Computed values

DFT-r2SCAN gives Sc<sub>3</sub>NiZn<sub>2</sub> [P-3m1] (at 3 GPa) a cell length a of 4.574 Å, a c-axis lattice parameter of 5.623 Å, a ρ of 5.285 g cm⁻³, a mean NN distance of 2.782 Å, a shortest bond length from Zn to its first coordination sphere of 2.784 Å and a distance from Zn to its farthest first-shell neighbor of 3.271 Å. DFT-PBEsol predicts that NpPt [Cmcm] has a cell length a of 3.911 Å, a lattice parameter b of 10.29 Å, a c-axis lattice parameter of 4.233 Å, a ρ of 16.85 g cm⁻³, a mean NN distance of 2.784 Å and a shortest bond length from Pt to its first coordination sphere of 2.784 Å. DFT-r2SCAN gives AgCu<sub>2</sub>PTe<sub>4</sub> [Fmm2] a cell length a of 8.681 Å, a lattice parameter b of 8.684 Å, a c-axis lattice parameter of 11.47 Å, a ρ of 5.964 g cm⁻³ and a mean NN distance of 2.572 Å. r2SCAN+rVV10 predicts that Ti2VMoS8 [Pmm2] has a cell length a of 3.253 Å, a lattice parameter b of 12.12 Å, a c-axis lattice parameter of 5.648 Å, a ρ of 3.722 g cm⁻³ and a mean NN distance of 2.397 Å. DFT-r2SCAN predicts that CdSnS [P3m1] (+2.4% biaxial strain in the (0001) plane) has a cell length a of 3.987 Å, a c-axis lattice parameter of 5.335 Å, a ρ of 5.949 g cm⁻³, a mean NN distance of 2.815 Å, a shortest bond length from Sn to its first coordination sphere of 2.845 Å and a distance from Sn to its farthest first-shell neighbor of 3.095 Å. DFT-PBEsol gives HgZn5S5Se [P3m1] a cell length a of 3.866 Å, a c-axis lattice parameter of 19.20 Å, a ρ of 5.122 g cm⁻³ and a mean NN distance of 2.347 Å. DFT-r2SCAN gives Sr<sub>8</sub>SnPbO<sub>12</sub> [R-3] a cell length a of 9.982 Å, a c-axis lattice parameter of 12.12 Å, a ρ of 5.806 g cm⁻³, a mean NN distance of 2.291 Å, a shortest bond length from Sr to its first coordination sphere of 2.486 Å and a distance from Sr to its farthest first-shell neighbor of 2.924 Å. DFT-HSE06 gives InAl4As4Sb [I-4m2] (+1.6% biaxial strain in the (001) plane) a cell length a of 4.207 Å, a c-axis lattice parameter of 28.83 Å, a ρ of 4.192 g cm⁻³, a mean NN distance of 2.523 Å, a shortest bond length from In to its first coordination sphere of 2.629 Å and a distance from In to its farthest first-shell neighbor of 2.629 Å. DFT-r2SCAN predicts that CsLuCl<sub>2</sub>Br<sub>2</sub> [R3m] (at 0.5 GPa) has a cell length a of 5.052 Å, a c-axis lattice parameter of 26.90 Å, a ρ of 4.512 g cm⁻³, a mean NN distance of 2.859 Å, a shortest bond length from Lu to its first coordination sphere of 2.560 Å and a distance from Lu to its farthest first-shell neighbor of 2.967 Å. DFT-r2SCAN predicts that Cu<sub>2</sub>HgSiO<sub>4</sub> [Pmn2<sub>1</sub>] (-0.75% uniaxial strain along [010]) has a cell length a of 6.508 Å, a lattice parameter b of 5.135 Å, a c-axis lattice parameter of 5.727 Å, a ρ of 7.283 g cm⁻³, a mean NN distance of 1.805 Å and a shortest bond length from Cu to its first coordination sphere of 1.966 Å. r2SCAN+rVV10 gives Si2Te3 [P-31m] a cell length a of 6.795 Å, a c-axis lattice parameter of 7.085 Å, a ρ of 5.146 g cm⁻³, a mean NN distance of 2.536 Å, a shortest bond length from Si to its first coordination sphere of 2.286 Å and a distance from Si to its farthest first-shell neighbor of 2.848 Å. In the lab, Si2Te3 (P-31c) shows a density of 4.39 g/cm³. DFT-PBEsol predicts that MoSi<sub>4</sub>C<sub>5</sub> [R3m] has a cell length a of 3.087 Å, a c-axis lattice parameter of 39.27 Å, a ρ of 4.125 g cm⁻³ and a mean NN distance of 1.898 Å. DFT-r2SCAN gives MgY<sub>2</sub>Zn<sub>2</sub>Cd<sub>2</sub> [P-1] a cell length a of 4.631 Å, a lattice parameter b of 5.800 Å, a c-axis lattice parameter of 6.613 Å, a ρ of 6.000 g cm⁻³ and a mean NN distance of 2.750 Å. DFT-r2SCAN gives TiCoCu [I4mm] (at 7.5 GPa) a cell length a of 3.026 Å, a c-axis lattice parameter of 8.004 Å, a ρ of 7.718 g cm⁻³, a mean NN distance of 2.494 Å, a shortest bond length from Cu to its first coordination sphere of 2.519 Å and a distance from Cu to its farthest first-shell neighbor of 2.673 Å. HSE06+D3 predicts that SO2 [P21] (at 0.5 GPa) has a cell length a of 4.018 Å, a lattice parameter b of 4.359 Å, a c-axis lattice parameter of 6.392 Å, a ρ of 1.944 g cm⁻³, a mean NN distance of 1.423 Å and a shortest bond length from O to its first coordination sphere of 1.423 Å. Experiment gives SO2 (phase not stated) at ambient pressure a density of 1.928 g/cm³ (82 K). DFT-HSE06 predicts that MgCd<sub>2</sub>HgS<sub>4</sub> [I-42m] has a cell length a of 5.827 Å, a c-axis lattice parameter of 11.72 Å, a ρ of 4.824 g cm⁻³ and a mean NN distance of 2.490 Å. DFT-PBEsol gives Pd3Se [Cmcm] a cell length a of 7.715 Å, a lattice parameter b of 5.625 Å, a c-axis lattice parameter of 5.855 Å, a ρ of 10.41 g cm⁻³ and a mean NN distance of 2.428 Å. DFT-r2SCAN gives CaIn2SiO6 [Cc] (at 8 GPa) a cell length a of 10.60 Å, a lattice parameter b of 8.835 Å, a c-axis lattice parameter of 5.480 Å, a ρ of 5.370 g cm⁻³, a mean NN distance of 1.881 Å and a shortest bond length from O to its first coordination sphere of 1.608 Å. r2SCAN+rVV10 gives NiSb<sub>4</sub>Te<sub>7</sub> [P-3m1] a cell length a of 4.169 Å, a c-axis lattice parameter of 23.88 Å, a ρ of 6.647 g cm⁻³, a mean NN distance of 2.933 Å, a shortest bond length from Te to its first coordination sphere of 2.731 Å and a distance from Te to its farthest first-shell neighbor of 3.149 Å. DFT-r2SCAN gives Ta<sub>4</sub>Ru<sub>2</sub>NiAl<sub>9</sub> [P4mm] (-1.5% biaxial strain in the (001) plane) a cell length a of 3.843 Å, a c-axis lattice parameter of 16.22 Å, a ρ of 8.509 g cm⁻³, a mean NN distance of 2.701 Å, a shortest bond length from Ta to its first coordination sphere of 2.662 Å and a distance from Ta to its farthest first-shell neighbor of 2.941 Å. DFT-r2SCAN predicts that zirconium dodecaboride (ZrB<sub>12</sub>) [Fm-3m] has a cell length a of 7.392 Å, a ρ of 3.634 g cm⁻³, a mean NN distance of 1.762 Å, a shortest bond length from Zr to its first coordination sphere of 2.745 Å and a distance from Zr to its farthest first-shell neighbor of 2.745 Å. In the lab, it shows a = 7.408 Å and a density of 3.63 g/cm³ (cubic, from X-rays). HSE06+D3 predicts that SiH8 [I-4m2] (at 2 GPa) has a cell length a of 4.879 Å, a c-axis lattice parameter of 6.760 Å, a ρ of 0.746 g cm⁻³, a mean NN distance of 1.152 Å, a shortest bond length from Si to its first coordination sphere of 1.478 Å and a distance from Si to its farthest first-shell neighbor of 1.478 Å. DFT-r2SCAN gives BaSrCa<sub>2</sub>Zn<sub>2</sub>N<sub>4</sub> [Amm2] a cell length a of 5.435 Å, a lattice parameter b of 5.445 Å, a c-axis lattice parameter of 12.62 Å, a ρ of 4.372 g cm⁻³ and a mean NN distance of 2.076 Å. DFT-r2SCAN predicts that ZrRhGa [P-62m] (remark: doubtful: the k-mesh, or the interpolation on it, may be too coarse) has a cell length a of 7.255 Å and a c-axis lattice parameter of 3.330 Å. When ZrRhGa (P-62m) is measured, a = 7.214, c = 3.367 Å (X-ray diffraction).